Formula	Symmetry	Case	Functional	Remark	Result	experiment
Bi2Te2S	-	neutral Te-on-Bi antisite in a sheet, 35-atom cell	HSEsol	-	calculated widest gap near the Fermi level 1.001 eV; calculated gap between filled and empty levels 0.000 eV; net spin moment of the cell 1 μB; largest spin moment on one atom 0.072 μB	-
layered alpha-AlLiO2	-	biaxially strained by +1% in the (0001) plane ({111} in cubic notation)	B3LYP	-	calculated widest gap near the Fermi level 8.523 eV; calculated gap between filled and empty levels 8.523 eV	-
zinc blende SnC	-	-	PBE0	-	calculated widest gap near the Fermi level 2.328 eV; calculated gap between filled and empty levels 2.328 eV	-
ordered Ge0.6Si0.4	R3m	substitutional P impurity at the Ge site (P_Ge) (site 1 of 6), 5.56% P doping	GFN1-xTB (tight binding)	-	calculated widest gap near the Fermi level 0.281 eV; calculated gap between filled and empty levels 0.000 eV	Ge0.6Si0.4 (alloy, amorphous): optical gap = 1.41 eV (film, hydrogenated alloy)
Cs3ScV2O8	P-3m1	-	r²SCAN0	-	calculated widest gap near the Fermi level 5.663 eV; calculated gap between filled and empty levels 5.663 eV	-
Y2PF3	Cmmm	-	DFT (LDA)	-	calculated widest gap near the Fermi level 0.788 eV; calculated gap between filled and empty levels 0.788 eV	-
Rh2MnO4	I41/amd	substitutional Bi impurity at the Mn site (Bi_Mn), 1 of 4 replaced	DFT-r2SCAN	doubtful: the moment doesn't fit the electron count, so bands are partly filled on this k-mesh	calculated widest gap near the Fermi level 0.674 eV; calculated gap between filled and empty levels 0.000 eV	-
ZnCd2Te3	P3m1	-	PBE+D3(BJ)	-	calculated widest gap near the Fermi level 0.647 eV; calculated gap between filled and empty levels 0.647 eV	-
Cu2InAlO4	P-3m1	neutral In-on-Al antisite, 32-atom cell	HSEsol	-	calculated widest gap near the Fermi level 1.954 eV; calculated gap between filled and empty levels 1.954 eV	-
MgZn3O4	P-43m	Cu substituting for Zn, 1 in 12	DFT-PBE	-	calculated widest gap near the Fermi level 0.427 eV; calculated gap between filled and empty levels 0.135 eV	Mg0.25Zn0.75O (alloy, wurtzite, P63mc): band gap = 3.8 eV (film, 300 K, optical absorption)
InTe	-	substitutional I impurity at the Te site (I_Te) in a sheet, 12.5% I doping	HSE03	-	calculated widest gap near the Fermi level 1.489 eV; calculated gap between filled and empty levels 0.000 eV	-
wurtzite ZnTe	P63mc	In substituting for Zn, under +0.8% of biaxial strain in the (0001) plane, 1 in 18	HSE03	-	calculated widest gap near the Fermi level 1.236 eV; calculated gap between filled and empty levels 0.000 eV; net spin moment of the cell 1 μB; largest spin moment on one atom 0.201 μB	ZnTe (P63mc): band gap = 2.3 eV (nanostructure, micro-photoluminescence of single nanowires at room temperature)